* h-BN, +1.5% (0001) biaxial strain: HSE06@PBE calculated band gap Eg 4.68 eV [expt.: unstrained BN (hexagonal, P63/mmc): band gap 6.4 eV (approximate)]
* PbZnS2 (P3m1): optB88-vdW calculated band gap Eg 0.76 eV
* NaSrTa2O6 (Cmmm): r²SCAN calculated band gap Eg 0.00 eV
* Cu2GaAlO4 (P-3m1): B3LYP calculated band gap Eg 3.31 eV [expt.: CuAl0.5Ga0.5O2 (alloy, R-3m): band gap 2.84 eV (optical absorption)]
* In6Ga6TeS2Se9 (P31m), +1.2% (0001) biaxial strain: HSE06@PBE calculated band gap Eg 0.98 eV
* 2H-AlP: GW (G₀W₀@PBE) calculated band gap Eg 2.81 eV [expt.: AlP (phase not stated): band gap 2.45 eV (approximate)]
* zincblende Si0.5Sn0.5: r2SCAN+rVV10 calculated band gap Eg 0.76 eV
* MoSeS (P-6m2): HSE06@PBE calculated band gap Eg 0.86 eV [expt.: MoSeS (P3m1): optical gap 1.68 eV (film, 1 layer, photoluminescence)]
* K2TeCl6 (Fm-3m), on the lattice of Tl2TeCl6: GGA-PBEsol calculated band gap Eg 2.16 eV
* CdSiCS (P3m1): DFT-LDA calculated band gap Eg 0.00 eV
* Nb2W2SSe7 (Pm), +1% biaxial strain in the (001) plane: PBE+D3(BJ) calculated band gap Eg 0.00 eV
* cubic BAs (F-43m): DFT-LDA calculated band gap Eg 1.13 eV [expt.: band gap 1.82 eV (zincblende)]
* Ba2SrO3 (P-3m1), pressure: 3 GPa: PW91 calculated band gap Eg 2.36 eV
* FeTi2S2Se2 (C2/m): HSE calculated band gap Eg 0.00 eV
* PbSb2O6 (R-3m), pressure: 4.5 GPa: GGA-PBE calculated band gap Eg 2.37 eV [expt.: PbSb2O6 (P-31m): optical gap 3.54 eV (taking the edge as indirect, at an unstated temperature, by diffuse reflectance, on a powder)]
* ordered Zr0.5Ti0.5Si (P21/m): DFT-LDA calculated band gap Eg 0.00 eV
* ordered PbZr0.5Ti0.5O3 (P4mm), +1.6% (001) biaxial strain: mBJ calculated band gap Eg 2.43 eV
* ordered Na0.5Li0.5BiF6 (R-3m): WC calculated band gap Eg 2.63 eV
* ZnIn2S4 (Ama2): HSE06@PBE calculated band gap Eg 2.36 eV [expt.: ZnIn2S4 (phase not stated): band gap 2.2 eV]
* PbCdSe2 (Pmn21): GGA-PBEsol (remark: doubtful: the gap is so narrow that the bands may be crossed or inverted) calculated band gap Eg 0.10 eV
* ZnIn6GeN8 (P3m1), +2.25% [1-100]/[0001] shear strain: HSE calculated band gap Eg 0.57 eV
* ordered HfGe0.5Si0.5O4 (Pm), +1.5% [001]/[010] shear strain: GGA-PBEsol calculated band gap Eg 2.56 eV
* post-perovskite Ga2O3: PBEsol+D3(BJ) calculated band gap Eg 1.16 eV [expt.: Ga2O3 (β, monoclinic): band gap 4.6 eV (direct, approximate)]
* diamond (C), uniaxial strain ε = -3% along [001]: GW (G₀W₀@PBEsol) calculated band gap Eg 4.58 eV [expt.: unstrained C (diamond, Fd-3m): band gap 5.4 eV (0 K)]